Simulation summary

GeSiO4 in P2, -1% uniaxial strain along [001] by r²SCAN → distance from oxygen to the furthest atom in its first coordination sphere 1.742 angstrom, mean ε_trans 0.199 %
RbBr in No. 221, +1% biaxial strain in the (001) plane by PBEsol+D3(BJ) (remark: without LO-TO splitting) → ω_max(Γ) 87 1/cm; vs experiment: RbBr (Fm-3m): highest zone-centre phonon = 88 cm⁻¹ (film, far-infrared transmission)
InGaZnO4 in R3m by PET-MAD-S 1.6 (machine-learned potential) → volume per atom 11.6 Å³ per atom
IrPt3Ge4 in No. 6, on the lattice of IrPt3Si4 by PBEsol → mean nearest-neighbour (NN) spacing 2.434 angstrom, average Ge-site bond length (8 nearest neighbors) 2.595 angstrom
CaPb3I8, free-standing 2D crystal, +3% biaxial strain in its plane by r2SCAN+rVV10 → strain energy per atom 7.100 meV atom⁻¹, mean in-plane 2D stress (positive = tensile) 0.599 N/m
HfPtS4 in No. 10 by PBEsol → computed E_g 0.57 eV
Co2ZnAs in No. 225 by PBEsol → computed E_g 0.00 eV
Ba2TiTaO6 in No. 225 by MACE-MPA-0 (machine-learned potential) (remark: without LO-TO splitting) → ω_max(Γ) 625 1/cm